crystal & symmetry & functional & cell volume per atom [Å³/atom] & experiment \\
\hline
Ca12Zn5In & Immm & r2SCAN meta-GGA & 31 & - \\
SrCaAgTe₃ & Cmcm, #63 & r2SCAN+rVV10 & 31 & - \\
Cu₂Nb₃Se₆ & Cmc2₁, #36 & r2SCAN meta-GGA & 20 & - \\
BaPdN & P4₂/mmc, #131 & r2SCAN meta-GGA & 21 & - \\
Rb₅InS₄ & P2₁/m, #11 & r2SCAN+rVV10 & 33 & - \\
Sc₃Mg₂Cu & P4/mmm, #123 & r2SCAN meta-GGA & 21 & - \\
MgZr2Cu2 & P42/mnm & r2SCAN meta-GGA & 18 & - \\
Ba₂CuS₃ & Immm, #71 & r2SCAN+rVV10 & 26 & - \\
HfO2 & C2/m & r2SCAN meta-GGA & 14 & HfO2 (P21/c): volume 11.53 Å³/atom (diffraction) \\
Ag3CoCl2F6 & P-1 & r2SCAN+U & 16 & - \\
MgIn₄Sn₄ & I4/mmm, #139 & r2SCAN meta-GGA & 26 & - \\
K₂YbP₄O₁₂ & I4̄, #82 & r2SCAN meta-GGA & 14 & - \\
FeRhI6 & P-31m & r2SCAN+U+rVV10 & 35 & - \\
C₂H₉N₄O₄P & Cc, #9 & r2SCAN+rVV10 & 9 & volume 9.31 Å³/atom (293 K, diffraction) \\
Rb₂AgTaSe₄ & Fddd, #70 & r2SCAN+rVV10 & 32 & - \\
K₂AgBi & Cmcm, #63 & r2SCAN+rVV10 & 35 & K2AgBi (C2221): volume 35.01 Å³/atom (diffraction) \\
La₅ZnSe₄ & I4/m, #87 & r2SCAN+rVV10 & 29 & - \\
ScMnGa₄ & Pmma, #51 & r2SCAN meta-GGA & 16 & - \\
CeOs₄Sb₁₂ & Im3̄, #204 & r2SCAN meta-GGA & 24 & - \\
Na₂CaCeBr₈ & P2/m, #10 & r2SCAN+rVV10 & 32 & - \\
FrRbVSe₃ & C2/m, #12 & r2SCAN+rVV10 & 35 & - \\
Na2CuMnF8 & Cmmm & r2SCAN+U & 13 & - \\
Eu₂CoAl₄Ge₂ & I4/mmm, #139 & r2SCAN meta-GGA & 19 & - \\
Ni₁₂Pd₂Ge₇ & P6̄, #174 & r2SCAN meta-GGA & 12 & - \\
Y2CuAg & P4/mmm & r2SCAN meta-GGA & 22 & - \\
La₂YSnC & P4/mmm, #123 & r2SCAN meta-GGA & 27 & - \\
Sc₅NiCu₄ & P4/mmm, #123 & r2SCAN meta-GGA & 17 & - \\
Au₄Zn₅Al & C2/m, #12 & r2SCAN meta-GGA & 16 & - \\
CaY₃Mn₄Si₄ & P4mm, #99 & r2SCAN meta-GGA & 20 & - \\
Ni₂PdPt₆ & C2/m, #12 & r2SCAN meta-GGA & 14 & - \\
ErPt₂Si₂ & I4/mmm, #139 & r2SCAN meta-GGA & 17 & - \\
C₁₈H₁₄Cl₄CuN₄O₁₀ & P1̄, #2 & r2SCAN+rVV10 & 10 & - \\